First-principles data

formula	space group	theory	result	expt.
Mn₃B₄	Immm	PBE+D3	lattice parameter a 2.931 Å; b lattice parameter 2.948 Å; c lattice constant 12.563 Å	a = 2.96, b = 3.032, c = 12.86 Å (diffraction, on the paper's own axes)
Laves phase CsBi2	Fd-3m	DFT-r2SCAN	lattice parameter a 9.785 Å	a = 9.76 Å (C15 Cu2Mg type)
K₂Hg₃Sn₂S₈	Aea2	optB86b-vdW	lattice parameter a 19.645 Å; b lattice parameter 9.982 Å; c lattice constant 8.362 Å	a = 19.563, b = 9.853, c = 8.467 Å (293 K, diffraction, on the paper's own axes)
monoclinic molybdenum dioxide	-	PBE0	lattice parameter a 5.531 Å; b lattice parameter 4.850 Å; c lattice constant 5.622 Å; crystallographic angle β 119.66 deg	a = 5.618, b = 4.867, c = 5.637 Å (monoclinic, powder XRD, on the paper's own axes)